DFT results

Si$_{2}$Sn in P$\bar{3}$m1 was studied in DFT-LDA, where its formation energy per atom equals 0.18 eV per atom.

Hf$_{3}$Se$_{10}$Zr$_{2}$ in P$\bar{3}$m1 (+1% equibiaxial strain in (0001)) was studied in HSE06@PBE, where its calculated E$_{g}$ (direct) equals 1.951 eV.

MgSiN2 in R3m (-3% biaxial strain in the (0001) plane) was studied in PET-OMat-S+D3(BJ) (machine-learned potential), where its atomic volume equals 10.2 Å3/atom.

Within rev-vdW-DF2, Au$_{2}$ClI in P4mm is found to have a calculated electronic band gap of 0.00 eV.

TiSiO$_{4}$ (titanium orthosilicate) in P$\bar{6}$m2 was studied in DFT-LDA (remark: doubtful), where its CBM effective mass equals 5.83 mₑ.

In2AlTe2S2 in P3m1 was studied in PBE+D3(BJ), where its a-axis length equals 4.239 Å, its length of lattice vector c equals 12.26 Å, its ρ equals 5.011 g cm⁻³, its average nearest-neighbor distance equals 2.627 Å, its shortest Te–neighbor distance in the first coordination shell equals 2.723 Å and its distance from Te to its farthest first-shell neighbor equals 3.005 Å.

Within AM05, MoWSe6 in P4mm (remark: doubtful: it includes the strain energy of another functional's geometry) is found to have a formation energy per atom of 0.16 eV per atom.

wurtzite AlN in P63mc (at 10 GPa) was studied in HSE06@PBE, where its calculated electronic band gap equals 5.90 eV. When AlN (wurtzite, P63mc) at ambient pressure is measured, the band gap is 6.28 eV (300 K).

Within GGA-PBE, Sc2InAl2N5 in R-3m is found to have a wavenumber of the lowest-lying optical phonon at the Brillouin zone centre (negative if imaginary) of 107.3 cm-1.

AlLi$_{3}$SrTe$_{4}$ in P$\bar{4}$3m (+2% equibiaxial strain in (001)) was studied in r²SCAN, where its CBM effective mass equals 0.33 mₑ.

CdZnS2 in Pm was studied in Stillinger-Weber (force field), where its atomic volume equals 22.2 Å3/atom.

Within MS2, GeRu$_{2}$Si in Pmn2$_{1}$ (in the Ni$_{2}$GeSi lattice) is found to have an electronic DOS in a window of about ±0.2 eV centered on the Fermi energy of 0.699 states/eV per atom.

Within GGA-PBEsol, CdPbBi2 in P-4m2 is found to have an average Fermi velocity of 6.235 10⁵ m/s.

CdAs$_{2}$O$_{6}$ (cadmium metaarsenate) in P$\bar{3}$1m (in the MnAs$_{2}$O$_{6}$ lattice) was studied in PET-OMat-S (machine-learned potential), where its K$_{0}$ equals 167 GPa.

Cu$_{3}$In$_{2}$Ni$_{3}$Sb$_{2}$ in Pmm2 was studied in GGA-PBEsol, where its electronic DOS in a window of about ±0.2 eV centered on the Fermi energy equals 0.371 states/eV per atom.

Within PET-OMAD-S (machine-learned potential), SnSi4Ge5 in Imm2 (-2% biaxial strain in the (001) plane) is found to have an atomic volume of 22.0 Å3/atom.

NbO$_{6}$Sr$_{2}$W in P4/m (under an applied pressure of 4 GPa) was studied in r²SCAN, where its volume change equals -1.997 %.

LiAlI4 in I41md was studied in PET-OMat-S+D3(BJ) (machine-learned potential), where its formation energy per atom equals -1.04 eV per atom.

In2AlN3 in Imm2 (-3.6% uniaxial strain along [001], other dimensions held) was studied in HSE06@PBE, where its calculated electronic band gap equals 1.78 eV.

Within PBEsol0, Pb$_{2}$ZrTiO$_{6}$ (lead zirconate titanate 50/50) in P4/mmm (in the Ba$_{2}$ZrTiO$_{6}$ lattice) is found to have a calculated electronic band gap of 3.57 eV.

Within PET-OMat-S (machine-learned potential), P$_{6}$Ta$_{5}$ in P6$_{3}$/mcm (remark: without LO-TO splitting) is found to have a maximum zone-center phonon frequency (no LO-TO splitting) of 406 cm-1.

Within r²SCAN, AsGaInSb in R3m is found to have an atomic volume of 28.8 Å3/atom.

Within GGA-PBE, Ga2AlP3 in P63mc is found to have a ρ of 3.439 g cm⁻³, an average nearest-neighbor distance of 2.382 Å, an a-axis length of 3.884 Å, a length of lattice vector c of 19.18 Å and a mean distance between the phosphorus site and the 4 closest atoms of 2.384 Å.

As$_{2}$Ga$_{3}$InP$_{2}$ in Pmm2 (+1% equibiaxial strain in (001)) was studied in MACE-MPA-0 (machine-learned potential), where its ΔE vs. the undeformed cell equals 1.343 meV atom⁻¹ and its avg. in-plane stress (+ = tension) equals 0.887 GPa.

ZrMoN2 in R-3m (on the lattice of TiMoN2) was studied in GGA-PBEsol, where its electronic DOS in a window of about ±0.2 eV centered on the Fermi energy equals 0.409 states/eV per atom and its average Fermi velocity equals 6.444 10⁵ m/s.

C$_{2}$GeTi in P6$_{3}$mc (-0.8% equibiaxial strain in (0001)) was studied in DFT-LDA, where its a-axis length equals 3.206 Å, its length of lattice vector c equals 10.81 Å, its ρ equals 4.986 g cm⁻³, its average nearest-neighbor distance equals 1.974 Å, its shortest C–neighbor distance in the first coordination shell equals 1.957 Å and its distance from C to its farthest first-shell neighbor equals 2.045 Å.

Within GGA-PBE, BaO$_{6}$PbSn$_{2}$ in Amm2 (+1% equibiaxial strain in (001)) is found to have an a-axis length of 8.405 Å, a b of 5.944 Å, a length of lattice vector c of 5.889 Å, a ρ of 7.653 g cm⁻³, an average nearest-neighbor distance of 2.197 Å and a shortest Ba–neighbor distance in the first coordination shell of 2.898 Å.

A sheet of CdI2 was studied in HSE, where its calculated electronic band gap equals 3.51 eV.

CdO$_{4}$Zn$_{3}$ in Cm was studied in TASK, where its calculated electronic band gap equals 1.54 eV. Measurements on CdO4Zn3 (alloy, P63mc) find a band gap of 2.46 eV (film, near-band-edge luminescence).

Within GGA-PBE, half-Heusler CdLiP is found to have a CBM effective mass of 0.08 mₑ.

Within MACE-MPA-0 (machine-learned potential), Ir2NiCu in I4/mmm is found to have a formation energy per atom of 0.15 eV per atom.

PbSeTeZn in R3m was studied in HSE06@PBE, where its calculated electronic band gap equals 0.72 eV.